the (11$\bar{2}$0) AgGaNBr surface (#160) (6.6 Å film) was studied in DFT (PBEsol), where its ionization potential equals 5.77 eV.

Ag$_{\mathrm{Pt}}$ in Cu3Au-type PtNi$_{3}$ (25% Ag) was studied in DFT (PBE), where its unit-cell parameter a equals 3.665 angstrom, its average nearest-neighbor distance at the 12-coordinate dopant site equals 2.617 angstrom and its volume change per atom equals 0.804 %.

Within PET-OMAD-S (machine-learned potential), Cd4ZnSeS4 (Cm) is found to have a Voigt–Reuss–Hill shear modulus of 18.96 GPa, an E$_{VRH}$ of 51.50 GPa, a maximum zone-centre phonon frequency ω$_{max}$ of the modelled cell of 305.5 cm-1, a Cd$_{4}$ZnS$_{5}$–Cd$_{4}$ZnSe$_{5}$ mixing energy (Cm endmembers as reference) of 2.450 meV per atom, a Voigt-Reuss-Hill Poisson ratio ν$_{VRH}$ of 0.358 and a speed of sound (longitudinal, polycrystalline) of 4.151 km/s.

the (110) Li$_{4}$SrN$_{2}$ surface (#141) (6.7 Å film) was studied in DFT (PBEsol), where its work function equals 3.10 eV.

the (10$\bar{1}$0) α-Hf surface (10.9 Å film) was studied in DFT (PBE), where its work function equals 4.00 eV. When Hf (hcp, P63/mmc) is measured, the work function is 3.9 eV (photoemission).

In4Se3S (P3m1) was studied in DFT (LDA), where its calculated gap between the highest occupied and lowest unoccupied levels equals 0.170 eV.

Within rSCAN, a two-dimensional structure of ZrSn$_{2}$SeS$_{5}$ (remark: doubtful: it includes the strain energy of another functional's geometry) is found to have an E$_{form}$ of -0.87 eV atom⁻¹.

In$_{2}$GaTe$_{3}$ (#71) was studied in MACE-MPA-0 (machine-learned potential), where its atomic volume equals 29.3 Å³/atom.

A sheet of LaTe3 (Cmcm) (2 layers) was studied in PBE+D3(BJ), where its mean nearest-neighbour distance equals 3.169 angstrom, its z$_{max}$ − z$_{min}$ of the atomic positions equals 22.49 angstrom and its mean interlayer spacing ⟨d⟩ equals 13.04 angstrom.

Within PBE0@PBE, the (11$\bar{2}$0) ordered AlAs$_{0.5}$Sb$_{0.5}$ surface (#160) (10.5 Å film) is found to have an EA of 3.90 eV.

Within DFT (PBEsol), HfPdSi (#62) is found to have an atomic volume of 15.9 Å³/atom. When HfPdSi (Pnma) is measured, the volume is 16.05 Å³/atom (diffraction).

MgAg$_{2}$ (#12) was studied in DFT (PBE), where its unit-cell parameter a equals 12.44 angstrom, its unit cell dimension b equals 3.067 angstrom and its length of lattice vector c equals 5.912 angstrom.